1. Fe₈Ca₇BTe₈O₄₈ in No. 1: r²SCAN+U (remark: the magnetic order is undecided) maximum atomic magnetic moment μ_max 3.99 μB, μ_0M 0.42 T, energy of the lowest non-ferromagnetic order relative to the ferromagnetic state 1 meV per magnetic atom
2. Ni3TeO6 in Ia-3: r2SCAN maximum atomic magnetic moment μ_max 1.63 μB, μ_0M 0.00 T, energy of the lowest non-ferromagnetic order relative to the ferromagnetic state -8 meV per magnetic atom; vs measured: Ni3TeO6 (R3): ordered moment 1.93 μB (for Ni, 1.5 K, neutron powder diffraction)
3. CrBi₁₀GdGe₁₂Te₃₆ in No. 5: r²SCAN+rVV10 (remark: the magnetic order is undecided) maximum atomic magnetic moment μ_max 7.05 μB, μ_0M 0.06 T, energy of the lowest non-ferromagnetic order relative to the ferromagnetic state 0.0 meV per magnetic atom
4. NaY7C4 in P-6m2: r2SCAN (remark: the magnetic order is undecided) maximum atomic magnetic moment μ_max 0.12 μB, μ_0M 0.01 T, magnitude of the spin polarization at the Fermi level 56 %